Simulation summary

With MACE-MPA-0+D3(BJ) (machine-learned potential), we obtain for cotunnite-type BaH₂ a volume of 17.6 Å³ per atom. In the lab, it shows a volume of 18.54 Å³/atom (diffraction).
With DFT (PBEsol), we obtain for Al4 Ga4 N7 P1 (Cm) (+1.2% biaxial strain in the (010) plane) a volume of 12.1 Å³ per atom.
Calculations on Si2GeSn (Pmm2) (-1.6% biaxial strain in the (001) plane) with DFT (PBE) yield a volume of 24.2 Å³ per atom.
Calculations on In1 S1 (I4/mcm) (-0.75% uniaxial strain along [110]) with revPBE+D3 yield a volume of 26.1 Å³ per atom. As measured, unstrained In1 S1 (Pnnm) has a volume of 23.29 Å³/atom (diffraction).
Calculations on O4 Ti1 Zr1 (I4̄m2) with DFT (PBE) yield a volume of 13.1 Å³ per atom.
Calculations on Ge1 Sb2 Se4 (I4̄m2) (at 4 GPa) with DFT-LDA yield a volume of 23.4 Å³ per atom.
With PBE+D3(BJ), we obtain for Nb1 S3 Se1 W1 (P3m1) (-1% biaxial strain in the (0001) plane) a volume of 18.3 Å³ per atom.
Calculations on NbAs (I41md) with DFT (PBE) yield a volume of 17.7 Å³ per atom. In experiments on NbAs (I41md), the volume is 17.39 Å³/atom (diffraction).
With CHGNet 0.3.0 (machine-learned potential), we obtain for Si1 Sn1 (P6₃mc) (at 8 GPa) a volume of 25.1 Å³ per atom.
With r2SCAN meta-GGA, we obtain for CrWN2 (Pmm2) (-1% uniaxial strain along [010]) a volume of 9.1 Å³ per atom.
With PBE+U, we obtain for CsZnCrF6 (Imma) a volume of 16.4 Å³ per atom.
With r2SCAN meta-GGA, we obtain for WZ AlAs a volume of 22.9 Å³ per atom. Measurements on AlAs (F-43m) find a volume of 22.67 Å³/atom (diffraction).
Calculations on MnZnSe2 (R3m) with MACE-MPA-0 (machine-learned potential) (remark: not the ground state) yield a volume of 24.9 Å³ per atom.
With PET-OMAD-S (machine-learned potential), we obtain for Ge1 Hf2 N8 Si2 Zr1 (C2) (+2% uniaxial strain along [010]) a volume of 12.0 Å³ per atom.
Calculations on Cd3 Hg1 S2 Se2 (P3m1) (+1% biaxial strain in the (0001) plane) with Stillinger-Weber (force field) yield a volume of 26.6 Å³ per atom.
With r2SCAN meta-GGA, we obtain for Ni1 O6 Pb2 W1 (Fm3̄m) (+2% uniaxial strain along [001]) a volume of 12.6 Å³ per atom.
With PET-OMAD-S (machine-learned potential), we obtain for Mo3 N4 W1 (P2/m) (-1.2% biaxial strain in the (010) plane) a volume of 9.7 Å³ per atom.
With DFT (PBE), we obtain for Cu1 O4 V1 (Imma) (+3% uniaxial strain along [001]) a volume of 12.2 Å³ per atom.
Calculations on Ni1 Si4 Ti3 (Pmc2₁) with DFT-LDA yield a volume of 13.6 Å³ per atom.
Calculations on CrZrN2 (P4/mmm) with DFT (PBEsol) yield a volume of 10.5 Å³ per atom.
With PBE+D3(BJ), we obtain for WReSSe3 (P3m1) a volume of 19.1 Å³ per atom.
With PET-OMat-S (machine-learned potential), we obtain for Hf1 O6 Pb2 Zr1 (P4mm) (+2% biaxial strain in the (100) plane) a volume of 15.1 Å³ per atom.
Calculations on B1 CdTe with revPBE yield a volume of 29.5 Å³ per atom. When CdTe (F-43m) is measured, the volume is 34.01 Å³/atom (diffraction).
Calculations on Cu1 W1 (Pmma) with SevenNet-l3i5 (machine-learned potential) yield a volume of 13.9 Å³ per atom.